DFT results

compound & symmetry & theory & result & measured \\
\hline
paraelectric SbSI & - & r2SCAN+D3 & ε(0) 134 & SbSI (phase not stated): static permittivity 2200 (273 K) \\
Bi1 Cu3 S3 & P2$_{1}$2$_{1}$2$_{1}$ & GGA-PBE & volume 20 Å³/atom & volume 19.26 Å³/atom (diffraction) \\